ordered Ge2.5Si1.5C3 [Cm] (+2% equibiaxial strain in (001)) was studied in DFT-r2SCAN, where its average volume per atom equals 13.2 Å³ per atom.

Within PET-OMat-S (machine-learned potential), Cu4BeZnGe2Se6Te2 [Pm] (+0.8% equibiaxial strain in (001)) is found to have an average volume per atom of 23.2 Å³ per atom.

Mn4Si7 [P-4c2] was studied in DFT-r2SCAN, where its average volume per atom equals 11.6 Å³ per atom. In experiments on it, the volume is 12.12 Å³/atom (diffraction).

Within DFT-PBEsol, Sc8Fe3RuPd4 [I4/mmm] (at a pressure of 6 GPa) is found to have an average volume per atom of 15.4 Å³ per atom.